Calculated properties

At the DFT-LDA level, wurtzite BeO [P6₃mc] ((112̄0) biaxial strain, ε = -0.75%) shows a volume of 7 Å3/atom. Experiment gives unstrained BeO (P63mc) a volume of 6.90 Å³/atom (diffraction).
According to rVV10, VSn₂I₆ [C2/m] has a volume of 39 Å3/atom.